First-principles data

Compound & Symmetry & Theory & Average volume per atom [Å3/atom] & observed \\
\hline
cubic SScZr$_3$ & Pm-3m, #221 & MS-PBEl & 23.2 & - \\
hexagonal AsAuC$_2$Mn$_4$ & P-6m2, #187 & PBEsol & 11.2 & - \\
monoclinic BeCdSeTe$_3$Zn$_2$ & Cm, #8 & HSE06 & 27.2 & - \\
monoclinic AsFe$_4$Nb$_2$P$_3$Zr$_2$ & Pm, #6 & r2SCAN & 13.5 & - \\
trigonal Br$_6$KNaTe & P312, #149 & PET-OMat-S (machine-learned potential) & 39.0 & - \\
monoclinic Ca$_2$NP$_3$SnZr & Pm, #6 & MACE-MPA-0 (machine-learned potential) & 20.3 & - \\
hexagonal tin & P6$_3$/mmc, #194 & PBEsol & 34.8 & Sn (I41/amd): volume = 27.06 Å³/atom (298 K, diffraction) \\
TaFeGe & P63mc & PBEsol & 14.2 & - \\
tetragonal MoNTi & P4/nmm, #129 & MACE-MPA-0 (machine-learned potential) & 11.6 & - \\
CoPdZn2 & P4/mmm & r2SCAN & 12.7 & - \\
tetragonal Se$_4$SiZn$_2$ & I-42d, #122 & r2SCAN & 23.3 & - \\
chalcopyrite silver aluminium telluride & - & PET-OMat-S (machine-learned potential) & 31.5 & volume = 29.31 Å³/atom (diffraction) \\
rutile-type zirconium oxide & - & HSE06 & 12.8 & ZrO2 (P21/c): volume = 11.70 Å³/atom (diffraction) \\
monoclinic ordered TiTe$_{1.5}$Se$_{1.5}$ & Pm, #6 & rev-vdW-DF2 & 24.1 & - \\
V2Pd & P4/nmm & r2SCAN & 13.8 & - \\
cubic AgScZn$_2$ & Fm-3m, #225 & r2SCAN & 16.4 & - \\